Computed values

Formula & Space group & Case & Theory & Remark & Result & lab value \\
\hline
3R-molybdenum diselenide & - & - & HISS & - & calculated direct gap E$_g$,dir 1.925 eV & MoSe2 (P63/mmc): smallest direct gap = 1.57 eV (300 K, A exciton transition energy, exciton binding not added) \\
Au$_2$NpGe$_2$ & #139 & uniaxially strained by +0.75% along [100] & DFT-PBEsol & not the ground state & lattice constant c 10.64 angstrom; mass per unit volume 13.32 g/cc; mean NN distance 2.640 angstrom; smallest first-neighbour distance of gold 2.584 angstrom; longest Au bond length in the first coordination shell 2.590 angstrom; mean transverse normal strain -0.262 % & - \\
Cs3K2AgSb2 & R-3m & -2.4% biaxial strain in the (10-10) plane & DFT-HSE06 & - & cell parameter a 6.331 angstrom; lattice constant c 29.02 angstrom; mass per unit volume 4.178 g/cc; mean NN distance 3.301 angstrom; smallest first-neighbour distance of cesium 3.690 angstrom; longest Cs bond length in the first coordination shell 4.489 angstrom & - \\
MgCoMn$_2$ & #216 & - & DFT-PBEsol & not the ground state & ΔE$_f$ 0.37 eV atom⁻¹ & - \\
AuNiAg$_2$ & #123 & at a pressure of 1.5 GPa & PET-OMAD-S (machine-learned potential) & - & atomic volume 14.9 Å³ per atom & - \\
gamma-gallium selenide & #160 & at a pressure of 3 GPa & DD-r²SCANH & - & calculated direct gap E$_g$,dir 2.004 eV & GaSe (R3m) at ambient pressure: band gap = 2.1 eV (Photoluminescence) \\
In2GaSbN4 & Amm2 & - & DFT (LDA) & - & DOS within ~0.2 eV of E$_F$ 0.160 states/eV per atom & - \\
Sn$_3$SeTe$_2$ & #164 & uniaxially strained by -1% along [0001] & LAK & - & atomic volume 32.8 Å³ per atom & - \\
BiAs$_3$Se$_6$ & #11 & biaxial ε$_∥$ = +1.5%, (001) plane & DFT-r2SCAN & - & atomic volume 27.1 Å³ per atom & - \\
NiTa$_2$TiSi$_4$ & #25 & - & DFT-r2SCAN & doubtful: it relaxed to a cell whose proportions differ from the given one's by over 8% & DOS within ~0.2 eV of E$_F$ 0.431 states/eV per atom & - \\
BiSn$_2$LaO$_6$ & #148 & - & DFT-PBEsol & - & m$_e$* 0.99 m_0 & - \\
Zn$_4$Ru$_2$La$_3$ & #12 & - & optB88-vdW & - & ΔE$_f$ -0.33 eV atom⁻¹ & - \\
BiSn$_4$Cu$_2$Ni$_6$Sb & #1 & - & N12 & doubtful: it includes the strain energy of another functional's geometry & ΔE$_f$ -0.20 eV atom⁻¹ & - \\
NiIrSi & #129 & at a pressure of 6 GPa & DFT-r2SCAN & - & volume change -2.224 % & - \\
Nb3C2N & Immm & - & DFT-r2SCAN & - & ΔE$_f$ -0.89 eV atom⁻¹ & - \\
InCrTe$_4$ & #10 & uniaxially strained by -3% along [010] & DFT-PBEsol & doubtful & strain energy 3.310 meV/atom & - \\
Ga3B3As4Sb2 & P3m1 & on the lattice of Al3B3As4Sb2 & DFT-PBEsol & - & DOS within ~0.4 eV of E$_F$ 0.144 states/eV per atom & - \\
BaSn5 & P6/mmm & - & rev-vdW-DF2 & doubtful & DOS within ~0.2 eV of E$_F$ 0.461 states/eV per atom & - \\
PdCuMg$_4$Ge$_2$ & #187 & uniaxially strained by +2% along [1-100] & DFT (LDA) & - & DOS within ~0.2 eV of E$_F$ 0.357 states/eV per atom & - \\
barium disilicide & #212 & - & DFT-r2SCAN & without LO-TO splitting & ω$_{max}$(Γ) 351 cm-1 & BaSi2 (orthorhombic, Pnma): highest zone-centre phonon = 486 cm⁻¹ (film, Raman microscopy) \\
VHfS$_2$Se$_2$ & #164 & - & DFT-HSE06 & doubtful & calculated energy band gap 0.37 eV & - \\
lead metastannate & #12 & - & DFT (LDA) & - & calculated energy band gap 1.94 eV & PbSnO3 (Fd-3m): band gap = 2.8 eV (powder, UV-vis diffuse reflectance) \\
Bi$_4$RuBr$_2$ & #87 & +3% biaxial strain parallel to (110), zero out-of-plane strain & r²SCAN+D3(BJ) & - & strain energy 9.511 meV/atom; average in-plane normal stress (+ tensile, − compressive) 1.554 GPa & - \\
Mg$_2$PbCl$_6$ & #162 & shear strain of +3.38% between the [1-100] and [11-20] directions & BEEF-vdW & - & optical transition energy (median) 9.006 eV; strain energy 1.518 meV/atom; shear stress 0.547 GPa & - \\